PBEsol+SOC gives MoNa2Br6 [R-3, no. 148] (-3% uniaxial strain along [11-20]) a net magnetization of 0.2 μB per atom.
HISS predicts that AlCuTiPt [P42/mmc, no. 131] has a net magnetization of 0.3 μB per atom.
LDA+U predicts that cupric selenite [P-1, no. 2] (at 8 GPa) (remark: not the ground state) has a net magnetization of 0.2 μB per atom. In the lab, CuSeO3 (Pnma) at ambient pressure shows a saturation moment per atom of 0.14 μB (powder, magnetometry).
PBEsol gives RhNaF6 [R-3, no. 148] a net magnetization of 0.2 μB per atom.
r2SCAN predicts that iron palladium [I41/amd, no. 141] has a net magnetization of 1.8 μB per atom. Experiment gives Fe0.5Pd0.5 (alloy, Fm-3m) a saturation moment per atom of 1.604 μB.
PBEsol gives GaIrRuV [F-43m, no. 216] (at 1.5 GPa) a net magnetization of 0.2 μB per atom.
PBEsol gives Heusler Co2MnGe (at 7.5 GPa) a net magnetization of 1.2 μB per atom. When Co2MnGe (Fm-3m) at ambient pressure is measured, the saturation moment per atom is 1.245 μB (5 K, SQUID magnetometry).
optB88-vdW gives GaCo2Ge [Fm-3m, no. 225] a net magnetization of 0.3 μB per atom.
r2SCAN gives Co3Al [Fm-3m] a net magnetization of 1.2 μB per atom.
PBEsol gives NiPtAl2 [Fm-3m] (on the lattice of NiCuAl2) a net magnetization of 0.0 μB per atom.
rev-vdW-DF2+U gives Fe2ErSi2 [I4/mmm, no. 139] (-2% biaxial strain in the (001) plane) a net magnetization of 0.8 μB per atom.
LDA predicts that AlV3 [Pm-3n, no. 223] (remark: doubtful) has a net magnetization of 0.2 μB per atom.